According to MACE-MPA-0 (machine-learned potential), monoclinic InCu₃O₂ [P2] has a shear modulus (Hill average) of 7.73 GPa and a Young's modulus (Hill average) of 22.16 GPa.

At the r2SCAN level, a neutral arsenic-on-phosphorus antisite defect (As(P)) (site 2 of 2) in rhombohedral In₇P₂As₅ [R3m] (42-atom cell, from the pure elements) shows a formation energy of -0.07 eV.

According to HSE06, the trigonal RbTlSnF₆ (112̄0) surface [P3m1] (12.4 Å film) has a computed smallest direct gap of 6.249 eV.

At the r2SCAN level, tetragonal Sn (tin) [I4₁/amd] shows a volume of 35.4 Å³ per atom. Measurements on Sn (I4/mmm) find a volume of 29.51 Å³/atom (diffraction).

At the PET-MAD-S 1.6 (machine-learned potential) level, the hexagonal close-packed aluminum (101̄0) surface (4.9 Å film) shows a surface energy of 0.83 J/m². In the lab, Al (Fm-3m) shows a mean surface energy of 0.98 J/m² (crystal-vapor).

At the optB88-vdW level, a tantalum substitutional on tungsten (Ta(W)) (site 2 of 2) in hexagonal WN (tungsten mononitride) [P6₃/mmc] (1 in 16) (remark: doubtful: it includes the strain energy of another functional's geometry) shows a substitution energy of -1.76 eV.

According to SevenNet-l3i5+D3(BJ) (machine-learned potential), InAlO3 [R3c] has a volume of 10.3 Å³ per atom.

According to r2SCAN, the trigonal Pb₃SSeTe (112̄0) surface [P3m1] (10.9 Å film) has an ionization potential of 4.67 eV.

According to HSE06@PBE, orthorhombic PbBr₂ (lead bromide) [Cmce] (remark: doubtful: a label or description may not fit the structure that was computed) has a computed smallest direct gap of 3.339 eV. As measured, PbBr2 (Pnma) has an optical gap of 3.93 eV (8 K, two-photon excitation spectroscopy).

At the LDA level, a (110)-oriented film of InSb (indium antimonide) (about 9 Å thick, with As for the outermost Sb) shows an electron affinity of 4.33 eV.

At the r2SCAN level, the (110) surface of Heusler TiRu2Al [Fm-3m] (4.3 Å film) shows a density of states within about 0.2 eV of the Fermi level of 1.006 states/eV per atom.

According to r2SCAN, a (101̄0)-oriented surface of hexagonal AcN (actinium nitride) [P6₃mc] (7.3 Å film) has an ionization potential of 1.99 eV.

At the r2SCAN level, tetragonal Hf₃ZrAu₆In₆ [I4̄2m] shows a volume of 19.8 Å³ per atom.

According to PET-OMAD-S (machine-learned potential), hexagonal SrZn₅ [P6/mmm] has a formation energy of -0.22 eV per atom.

At the SevenNet-0 (machine-learned potential) level, monoclinic RuCoSi₂ [P2₁] (remark: without LO-TO splitting) shows a highest zone-center phonon frequency of 355 cm⁻¹.

At the PW91 level, calcium magnesium metasilicate diopside (remark: doubtful) shows a hole mass (harmonic mean over directions) of 2.125 m_e.

According to LDA, a neutral Mg vacancy in CdMgZn2S4 [P3m1] (32-atom cell) (remark: doubtful: the moment doesn't fit the electron count, so bands are partly filled on this k-mesh) has a net spin moment of the cell of 1.378 μB and a largest spin moment on one atom of 0.165 μB.

At the vdW-DF2 level, the alpha-chromium (001) surface (7.0 Å film) (remark: doubtful: it includes the strain energy of another functional's geometry) shows a surface energy of 2.49 J/m². In the lab, Cr (bcc, Im-3m) shows a mean surface energy of 2.32 J/m² (best value, extrapolated to 0 K).

According to PBE, GaNbC2 [P63mc] has a volume of 13.9 Å³ per atom.

At the PBEsol level, a nitrogen substitutional on oxygen (N(O)) (site 3 of 5) in rhombohedral Sc₄Y₂O₉ [R3] (11.1% N) shows a net spin moment of the cell of 1 μB and a largest spin moment on one atom of 0.581 μB.

According to AM05, cubic NbW [Pm3̄m] has a volume of 16.4 Å³ per atom.

At the PBEsol level, tetragonal InBi (indium bismuthide) [P4/nmm] shows a volume of 29.1 Å³ per atom. In experiments on it, the volume is 29.88 Å³/atom (diffraction).

According to PBEsol, hexagonal WMo₂C₃ [P6̄m2] has a density of states within about 0.4 eV of the Fermi level of 0.203 states/eV per atom.

At the PBEsol level, a bromine substitutional on selenium (Br(Se)) in rhombohedral ordered SnS₁.₅Se₀.₅ [R3̄m] (1 in 4) shows a substitution energy of -0.42 eV.

According to WC, a (100)-oriented surface of tetragonal LaAlO₃ (lanthanum aluminate) [I4/mcm] (5.4 Å film) has an electron affinity of 1.88 eV.

At the PBE level, the tetragonal LiAlSi (001) surface [P4/nmm] (19.9 Å film) (remark: doubtful: it includes the strain energy of another functional's geometry) shows a surface energy of 0.37 J/m².

According to r2SCAN, a phosphorus substitutional on nitrogen (P(N)) (site 2 of 4) in hexagonal ordered Hf₀.₅Zr₀.₅N [P6̄m2] (12.5% P) has a lattice constant a of 3.205 Å, a lattice constant c of 22.50 Å, a mean distance from the doped site to its 6 nearest neighbours of 2.589 Å and a change in volume per atom of 6.130 %.

According to r2SCAN, monoclinic Hf₂Zr₂S₅Se₃ [Cm] (remark: doubtful) has a mean electron effective mass of 0.52 electron masses.

At the PBEsol level, a neutral Sr interstitial in SrF2 [I4/mmm] (under -2.25% of biaxial strain in the (001) plane, 24-atom cell) shows a largest shift of a host atom of 0.311 Å.

At the PET-OMat-S (machine-learned potential) level, CuAu-ordered GaSb₀.₅As₀.₅ shows a shear modulus (Hill average) of 33.33 GPa, a Young's modulus (Hill average) of 82.21 GPa, an energy of mixing from GaAs and GaSb in the F-43m structure of 26.77 meV/atom, a Poisson's ratio (Hill average) of 0.233, a longitudinal speed of sound in a polycrystal of 4.295 km/s and a transverse speed of sound in a polycrystal of 2.534 km/s.

At the r2SCAN level, a boron substitutional on carbon (B(C)) (next to 4 Ti and 2 W) in orthorhombic Ti₃WC₂ [Ima2] (1 in 8) shows a lattice constant a of 6.062 Å, a lattice constant b of 8.469 Å, a lattice constant c of 6.032 Å, a mean distance from the doped site to its 6 nearest neighbours of 2.164 Å and a change in volume per atom of 1.007 %.

At the LDA level, the (100) surface of AuCuAl2 [P21/m] (12.4 Å film) (remark: doubtful: the k-mesh, or the interpolation on it, may be too coarse) shows a density of states within about 0.2 eV of the Fermi level of 0.256 states/eV per atom.